Calculated properties

With r2SCAN, we obtain for full-Heusler Co2FeAl a ΔH_f of -0.40 eV per atom. In the lab, Co2FeAl (alloy, Pm-3m) shows a formation enthalpy of -90 kJ/mol (298 K, high-temperature direct synthesis calorimetry).
Calculations on Cs3AuSi4 [Pmmn, no. 59] with r2SCAN yield a ΔH_f of -0.24 eV per atom.